Calculations on tetragonal Nb₂ScKO₆ (#121) with DFT-PBEsol yield a mass per unit volume of 5.083 g/cm3, a mean nearest-neighbour (NN) spacing of 2.098 angstrom, a cell length a of 5.479 angstrom, a c-axis length of 7.963 angstrom and a mean bond length between the Nb site and its 6 nearest neighbours of 2.024 angstrom.
With DFT-PBEsol, we obtain for tetragonal niobium arsenide (NbAs) (#109) a mass per unit volume of 8.105 g/cm3, a mean nearest-neighbour (NN) spacing of 2.605 angstrom, a cell length a of 3.445 angstrom, a c-axis length of 11.59 angstrom and a mean bond length between the As site and its 6 nearest neighbours of 2.610 angstrom. Experiment gives it a density of 7.93 g/cm³ (tetragonal) and a = 3.45, c = 11.671 Å (single crystal, 295 K, single-crystal X-ray diffraction).
Calculations on tetragonal TaZrCa₂O₆ (#123) with DFT-r2SCAN yield a mass per unit volume of 5.578 g/cm3, a mean nearest-neighbour (NN) spacing of 2.174 angstrom, a cell length a of 5.737 angstrom, a c-axis length of 4.055 angstrom and a mean bond length between the Ca site and its 12 nearest neighbours of 2.868 angstrom.
Calculations on AuCu3-type ScIn3 (Pm-3m) (-1% biaxial strain in the (001) plane) with DFT-PBEsol yield a mass per unit volume of 7.428 g/cm3, a mean nearest-neighbour (NN) spacing of 3.115 angstrom, a shortest In–neighbor distance in the first coordination shell of 3.115 angstrom, a distance from indium to the furthest atom in its first coordination sphere of 3.143 angstrom and a strain component in the direction normal to (001) of 0.771 %.
With DFT-PBEsol, we obtain for HfO2 (P3121) a mass per unit volume of 4.816 g/cm3. Measurements on HfO2 (phase not stated) find a density of 10.2 g/cm³.
Calculations on hexagonal Mn₂SbAs (#187) with DFT-PBE yield a mass per unit volume of 7.018 g/cm3, a mean nearest-neighbour (NN) spacing of 2.605 angstrom, a cell length a of 3.847 angstrom, a c-axis length of 5.659 angstrom and a mean bond length between the As site and its 6 nearest neighbours of 2.576 angstrom.
With DFT-PBEsol, we obtain for trigonal holmium oxysulfide (Ho₂O₂S) (#164) a mass per unit volume of 8.248 g/cm3, a mean nearest-neighbour (NN) spacing of 2.362 angstrom, a cell length a of 3.750 angstrom, a c-axis length of 6.513 angstrom and a mean bond length between the S site and its 6 nearest neighbours of 2.837 angstrom. Experimentally, it has a density of 8.02 g/cm³ (X-ray) and a = 3.781 Å (powder XRD).
Calculations on tetragonal Sc₄BaSi₃ (#123) with DFT-PBE yield a mass per unit volume of 3.495 g/cm3, a mean nearest-neighbour (NN) spacing of 2.845 angstrom, a cell length a of 4.600 angstrom, a c-axis length of 9.013 angstrom and a mean bond length between the Sc site and its 11 nearest neighbours of 3.164 angstrom.
Calculations on monoclinic VTiHf₂Se₈ (#6) with DFT-PBE yield a mass per unit volume of 5.867 g/cm3, a mean nearest-neighbour (NN) spacing of 2.480 angstrom, a cell length a of 5.286 angstrom, a lattice constant b of 5.178 angstrom, a c-axis length of 11.25 angstrom and a lattice parameter β (conventional cell) of 90.04 °.
Calculations on α′-V₂NaO₅ (initial space group Pmmn) with DFT-r2SCAN yield a mass per unit volume of 3.511 g/cm3, a mean nearest-neighbour (NN) spacing of 1.819 angstrom, a cell length a of 3.593 angstrom, a lattice constant b of 11.28 angstrom, a c-axis length of 4.780 angstrom and a closest interatomic contact involving vanadium of 1.622 angstrom. Experiment gives it a = 11.316, b = 3.611, c = 4.797 Å (alpha' high-temperature orthorhombic, 300 K, X-ray diffraction, on the paper's own axes). Experiment gives V2NaO5 (α', Pmn21) a density of 3.47 g/cm³ (X-ray density from lattice constants).
With DFT-r2SCAN, we obtain for cubic Ti₃SiC₄ (#215) a mass per unit volume of 3.660 g/cm3, a mean nearest-neighbour (NN) spacing of 1.964 angstrom, a cell length a of 4.637 angstrom and a mean bond length between the Ti site and its 4 nearest neighbours of 2.039 angstrom.
With DFT-PBEsol, we obtain for rhombohedral Mn₂NF (#166) (remark: not the ground state) a mass per unit volume of 5.854 g/cm3, a mean nearest-neighbour (NN) spacing of 1.906 angstrom, a cell length a of 2.832 angstrom, a c-axis length of 17.51 angstrom and a mean bond length between the Mn site and its 4 nearest neighbours of 1.920 angstrom.